Calculated properties

rhombohedral ordered InTe0.5Se0.5 [R3m, rhombohedral], free-standing 2D crystal, number of layers: 3 / PBE+D4 / effective mass of electrons 0.13 m₀
ZrSiC2 [P3m1], La substituting for Zr (site 1 of 2), 1 in 8 / DFT-PBE / M_tot per cell 0.992 μB / maximum local spin moment 0.303 μB
orthorhombic Si2CGe (100) [Pmn21, orthorhombic], 8.2 Å thick film / DFT-PBEsol / EA 4.6 eV
2H-MoS2 [P63/mmc, hexagonal], neutral Mo-on-S antisite, supercell of 24 atoms / rev-vdW-DF2 / M_tot per cell 2 μB / maximum local spin moment 1.643 μB
tetragonal TlCu2Te2 (100) [I4/mmm, tetragonal], 7.8 Å thick film / DFT-PBEsol / surface energy σ 0.4 J m⁻²
Zn5S2Se2Te [Imm2] / DFT-PBEsol / volume per atom 22 Å³ per atom
monoclinic TaInS2Se2 [Pm, monoclinic], free-standing 2D crystal, 1L / DFT-HSE06 / theoretical minimum vertical band gap 0.853 eV
orthorhombic ordered InSe0.5S0.5 (100) [Pmn21, orthorhombic], 4.0 Å thick film / RPBE / ionization potential 5.4 eV
ordered In0.5Ga0.5S0.5Se0.5, Zn dopant on a Ga site in a sheet, 1 of 9 replaced / DFT-HSE06 (remark: doubtful) / EA 5.5 eV
orthorhombic GaAu [Pnma, orthorhombic] / PET-OMAD-S (machine-learned potential) / volume per atom 17 Å³ per atom; vs experiment: volume = 17.14 Å³/atom (diffraction)
γ-CuBr [F-43m], (110) surface, 6.1 Å film / DFT-PBE / ⟨d_NN⟩ 2.377 Å / slab thickness between the outermost nuclei 4.636 Å / shortest interatomic distance 2.348 Å
tetragonal ordered K0.5Na0.5TaO3 [P4/mmm, tetragonal], N dopant on an O site (4-fold site), 1 of 24 replaced / SevenNet-0 (machine-learned potential) / substitution energy E_sub 4.7 eV